Simulation summary

Calculations on In2GaAlP4 in No. 8 ((001) in-plane biaxial strain of -2%) with GGA-PBEsol (remark: doubtful) yield a relative permittivity εr (electronic contribution, averaged over directions) of 10.18 and an orientationally averaged refractive index in the long-wavelength limit of 3.191.
When unstrained GeO2 (P42/mnm) is measured, the electronic permittivity is 4.1 (in the basal plane). When unstrained GeO2 (crystalline, 6-coordinated Ge, P42/mnm) is measured, the refractive index is 2.016 (at 589 nm, mean over crystal directions if anisotropic). With GGA-PBE, we obtain for rutile germanium oxide ((001)-plane biaxial strain: +1.5%, cell clamped out of plane) (remark: doubtful) a relative permittivity εr (electronic contribution, averaged over directions) of 4.735 and an orientationally averaged refractive index in the long-wavelength limit of 2.176.
In the lab, unstrained SrTiO3 (Pm-3m) shows an electronic permittivity of 6.1 (from refractive index squared). Calculations on SrTiO3 in Amm2 (-0.8% uniaxial strain along [100]) with GGA-PBEsol (remark: doubtful: the cell may not be fully relaxed) yield a relative permittivity εr (electronic contribution, averaged over directions) of 6.161.
Experimentally, KCl (Fm-3m) has an electronic permittivity of 2.13 (rock-salt, square of optical refractive index) and a refractive index of 1.49 (at 1064 nm). Calculations on rock-salt KCl in Fm-3m with GGA-PBE yield a relative permittivity εr (electronic contribution, averaged over directions) of 2.290, an orientationally averaged refractive index in the long-wavelength limit of 1.513 and a refractive index difference ne − no of 0.000.
With GGA-PBE, we obtain for GeSiO4 in No. 65 ((001) in-plane biaxial strain of +3%) a relative permittivity εr (electronic contribution, averaged over directions) of 3.931.
In experiments on LiBr (Fm-3m), the electronic permittivity is 3.16 and the refractive index is 1.784 (at 589.3 nm). With GGA-PBE, we obtain for rock-salt lithium bromide a relative permittivity εr (electronic contribution, averaged over directions) of 3.414, an orientationally averaged refractive index in the long-wavelength limit of 1.848 and a refractive index difference ne − no of 0.000.
Measurements on unstrained BaF2 (Fm-3m) find an electronic permittivity of 2.16. Calculations on cubic BaF2 in Fm-3m (-0.8% uniaxial strain along [111]) with DFT-LDA yield a relative permittivity εr (electronic contribution, averaged over directions) of 2.375.
In experiments on unstrained GaP (F-43m), the refractive index is 3.0379 (at 2000 nm, minimum deviation in a prism). In experiments on unstrained GaP (zincblende, F-43m), the electronic permittivity is 9.036. Calculations on cubic gallium(III) phosphide ((001) in-plane biaxial strain of -1%) with GGA-PBE yield a relative permittivity εr (electronic contribution, averaged over directions) of 10.54 and an orientationally averaged refractive index in the long-wavelength limit of 3.247.
Experiment gives CdS (wurtzite, P63mc) at ambient pressure an electronic permittivity of 5.31 and a refractive index of 2.529. With GGA-PBEsol, we obtain for wurtzite cadmium(II) sulfide (at p = 4 GPa) (remark: doubtful) a relative permittivity εr (electronic contribution, averaged over directions) of 6.207 and an orientationally averaged refractive index in the long-wavelength limit of 2.491.
With r²SCAN, we obtain for potassium tetrafluoroindate in No. 119 (cell parameters taken from KGaF4) a relative permittivity εr (electronic contribution, averaged over directions) of 2.068.
With DFT-LDA, we obtain for LiBO2 in I-42d a relative permittivity εr (electronic contribution, averaged over directions) of 2.962, an orientationally averaged refractive index in the long-wavelength limit of 1.721 and a refractive index difference ne − no of 0.020.
Calculations on Sn2GeSiO8 in No. 65 (+2.4% strain applied along the [001] axis) with GGA-PBEsol (remark: doubtful) yield a relative permittivity εr (electronic contribution, averaged over directions) of 4.472 and an orientationally averaged refractive index in the long-wavelength limit of 2.115.
As measured, unstrained SrTe (Fm-3m) has a refractive index of 2.41 (at 589 nm). Calculations on rock-salt strontium telluride ((111) in-plane biaxial strain of -3.6%) with PBE+D3 yield a relative permittivity εr (electronic contribution, averaged over directions) of 6.344, an orientationally averaged refractive index in the long-wavelength limit of 2.519 and a refractive index difference ne − no of 0.021.
Calculations on BaHI in P4/nmm (+3.38% shear strain between [100] and [001]) with GGA-PBE yield a relative permittivity εr (electronic contribution, averaged over directions) of 4.857 and an orientationally averaged refractive index in the long-wavelength limit of 2.204.
With GGA-PBE, we obtain for CsCl-type cesium hydride a relative permittivity εr (electronic contribution, averaged over directions) of 3.567.
Calculations on Mo4Se5Te3 in No. 6 ((001) in-plane biaxial strain of -0.5%) with r2SCAN+D3(BJ)-ATM (remark: doubtful) yield a relative permittivity εr (electronic contribution, averaged over directions) of 13.71 and an orientationally averaged refractive index in the long-wavelength limit of 3.703.